Compound  Space group  Method  Formation energy per atom [eV per atom]  experiment
SbAs  P2/m, monoclinic  DFT (r2SCAN)  0.0  -
Ba2SrGe2  P2_1/c, monoclinic  DFT (r2SCAN)  -0.6  -
fluorite CeO2  -  DFT (r2SCAN)  -3.7  formation enthalpy -1088.7 kJ/mol (298 K)
Fe3As2  P-6m2, hexagonal  r2SCAN+rVV10  0.0  -
K2Fe2VO5(PO4)  C2/m, monoclinic  r2SCAN+U  -2.2  -
NbMnP  Pnma, orthorhombic  DFT (r2SCAN)  -0.9  -
YCu3GaTc3O12  R-3, rhombohedral  r2SCAN+U  -1.8  -
TiNbNi2  P3m1, trigonal  DFT (r2SCAN)  -0.3  -
ZrNb3Mn6Si2  P3m1, trigonal  DFT (r2SCAN)  -0.3  -
MnGaB  Imma, orthorhombic  DFT (r2SCAN)  -0.3  -
MnVO3  Cc, monoclinic  r2SCAN+U  -2.3  -
SrCuGaP2  P2_1/c, monoclinic  DFT (r2SCAN)  -0.7  -
Fe3TeI5  Cm  r2SCAN+U+rVV10  -0.2  -
AgAl2SbSe2  I-4m2, tetragonal  r2SCAN+rVV10  -0.5  -
Os2Si  C2/m, monoclinic  DFT (r2SCAN)  -0.2  -
WRe3C2  P3m1  DFT (r2SCAN)  0.0  -
Cs2CuO2  P6/mmm, hexagonal  r2SCAN+U+rVV10  -0.9  -
SnNbF6  I4/mmm, tetragonal  r2SCAN+rVV10  -2.9  -
CsBaSi2NH6F22  P1, triclinic  DFT (r2SCAN)  -2.3  -
Cu3Ga2Sb3  Imm2  r2SCAN+rVV10  0.2  -
TcNiSi2  P4/mmm  DFT (r2SCAN)  -0.5  -
Sr4CoFeN4  Cm, monoclinic  DFT (r2SCAN)  -0.7  -
andalusite (Al2SiO5)  -  r2SCAN+rVV10  -3.2  formation enthalpy -2590 kJ/mol (298.15 K, solution calorimetry and heat capacities)
Y2ZnGeO6  I41/a  DFT (r2SCAN)  -2.8  -